compound  symmetry  case  functional  remark  result  measured
ordered Sr<sub>2</sub>Zn<sub>0.5</sub>Cd<sub>0.5</sub>Ge<sub>2</sub>OS<sub>6</sub>  P-4  -  HSE12s  -  mean electron mass 0.28 electron masses  -
IF<sub>5</sub>  Cmc2<sub>1</sub>  +3% biaxial strain parallel to (001)  DD-r2SCANH  -  calculated band gap 9.7 eV  -
ZnAu<sub>5</sub>P  P4/mmm  -  PET-OMat-S (machine-learned potential)  -  volume 18 Å³ per atom  -
rocksalt RbF  -  under uniaxial strain of -1% in the [001] direction  HSE06@PBE  -  calculated band gap 7.8 eV  unstrained RbF (Fm-3m): band gap = 10.4 eV
Ti<sub>2</sub>SiBiTe<sub>2</sub>  P-4m2  -  rVV10  -  density of states within about 0.2 eV of the Fermi level 0.567 states/eV per atom; shear modulus (Hill average) 35.13 GPa; Young's modulus (Hill average) 91.40 GPa; elastic constant C11 113.9 GPa; elastic constant C12 70.95 GPa; elastic constant C13 44.54 GPa  -
Sr6CSeCl6  P4/mmm  -  SevenNet-0 (machine-learned potential)  without LO-TO splitting  top optical phonon 428 cm⁻¹  -
PdNi<sub>2</sub>  P-3m1  -0.75% biaxial strain parallel to (0001)  PET-OMat-S (machine-learned potential)  -  energy relative to the unstrained cell 1.631 meV/atom; mean in-plane stress, positive in tension -2.836 GPa  -
Na<sub>2</sub>LaReN<sub>4</sub>  I-4  -  r2SCAN meta-GGA  -  density 5.067 g/cm³; mean distance to the nearest neighbour 2.053 Å; lattice constant a 5.375 Å; lattice constant c 9.691 Å; mean distance from the Na site to its 4 nearest neighbours 2.458 Å  -
AgScInAl  Pmmm  +1.5% uniaxial strain along [010], other dimensions held  DFT-LDA  -  calculated band gap 0.0 eV  -
LaYSbBi  R3m  -  r2SCAN meta-GGA  -  volume 33 Å³ per atom  -
C18H10S4  P-1  at 2 GPa  GW (G0W0@r2SCAN)  -  calculated band gap 1.7 eV  -
B2 MnPd  Pm-3m  -3% biaxial strain in the (111) plane  HSE06 hybrid DFT  not the ground state  volume 15 Å³ per atom  unstrained MnPd (Pm-3m): volume = 15.63 Å³/atom (diffraction)
ordered GaP<sub>0.125</sub>As<sub>0.5</sub>Sb<sub>0.375</sub>  R3m  -  DFT (PBEsol)  -  energy of formation -0.2 eV per atom  -
Ba<sub>2</sub>OHI  P-1  P-1-type order, 57% pairs of dissimilar atoms  PBEsol+D3(BJ)  -  mean electron mass 1.53 electron masses  -
PbGeBr<sub>4</sub>  C2  -  SCAN+rVV10  -  volume 32 Å³ per atom  -
Rh<sub>3</sub>Ru<sub>5</sub>  P2/m  under an applied pressure of 2 GPa  r2SCAN meta-GGA  -  lattice constant a 4.645 Å; lattice constant b 2.671 Å; lattice constant c 8.878 Å; density 12.46 g/cm³; mean distance to the nearest neighbour 2.664 Å; shortest distance from Ru to its first shell of neighbours 2.657 Å  -
Hg<sub>2</sub>ZnSe<sub>2</sub>Te  I-4m2  -  HSE06 hybrid DFT  -  calculated band gap 0.3 eV  -
Bi<sub>2</sub>Se<sub>2</sub>Te  R3m  +3% biaxial strain parallel to (0001)  PBE0  -  calculated band gap 1.1 eV  unstrained Bi2Se2Te (alloy, R-3m): band gap = 0.25 eV (ARPES at 10-80 K)
Ag  Im-3m  at 10 GPa  rSCAN  -  density of states within about 0.2 eV of the Fermi level 0.260 states/eV per atom; mean Fermi velocity 14.61 10⁵ m/s  -
Mn<sub>2</sub>Pd<sub>3</sub>Ag<sub>4</sub>Au<sub>2</sub>  C2/m  NM calculation  HSE06 hybrid DFT  doubtful: it relaxed to a cell whose proportions differ from the given one's by over 8%  volume 16 Å³ per atom  -
CdZn5S4Te2  R3  -  DFT (PBEsol)  -  bulk modulus 64 GPa  -
Hf2SiPTe2  P-4m2, #115  -  optB88-vdW  -  volume 23 Å³ per atom  -
Ir  -  +3% biaxial strain parallel to (110)  r2SCAN meta-GGA  -  density of states within about 0.2 eV of the Fermi level 0.980 states/eV per atom; mean Fermi velocity 7.397 10⁵ m/s; energy relative to the unstrained cell 59.09 meV/atom; mean in-plane stress, positive in tension 20.93 GPa  -
KZn4P3  R-3m  -  PBEsol+D3(BJ)  -  shear modulus (Hill average) 40.08 GPa; Young's modulus (Hill average) 99.70 GPa; elastic constant C11 137.3 GPa; elastic constant C12 45.71 GPa; elastic constant C13 30.87 GPa  -
La<sub>2</sub>CoIn<sub>8</sub>  P4/mmm  -  HSE06 hybrid DFT  -  lowest optical phonon at the zone centre (negative if imaginary) 46.74 cm⁻¹  -
Ag<sub>3</sub>VF<sub>7</sub>  Cm  -  optB88-vdW  -  net moment 0.1 μB per atom  -
Pt3Pb7  Im-3m  -  MACE-MPA-0 (machine-learned potential)  without LO-TO splitting  top optical phonon 121 cm⁻¹  -
TaNbSn4  I422  +4.5% biaxial strain in the (110) plane  HSE06 hybrid DFT  -  calculated band gap 0.0 eV  -
low-temperature monoclinic BaBiO<sub>3</sub>  P2<sub>1</sub>/c  sheared by +1.2% between the [010] and [100] axes  PET-OMAD-S (machine-learned potential)  -  energy relative to the unstrained cell 0.449 meV/atom; shear stress 0.734 GPa  -
TlTeS  P2<sub>1</sub>/c  -  r2SCAN meta-GGA  -  reflectance at 589 nm 44.78 %; refractive index at 589 nm 4.104; extinction coefficient at 589 nm 1.917; refractive index at 193 nm 1.672; extinction coefficient at 193 nm 1.637  -
BeAs2  C2/c  at 16 GPa  revTPSS  doubtful: the gap is so narrow that the bands may be inverted  mean electron mass 0.35 electron masses  -
SiBr<sub>4</sub>  C2/c  -  rev-vdW-DF2  -  volume 33 Å³ per atom  SiBr4 (P21/c): volume = 33.91 Å³/atom (147 K, diffraction)